First-principles data

We ran DFT (LDA) on GaAlCu2Co2Ru2 in P4mm, tetragonal (1 + 1 superlattice) (remark: doubtful: it includes the strain energy of another functional's geometry) and found that its heat of formation is -0.01 eV atom⁻¹. We ran r²SCAN+rVV10 on TlF in Cmcm and found that its volume is 21.7 Å³/atom. When TlF (Pma2) is measured, the volume is 20.52 Å³/atom (diffraction).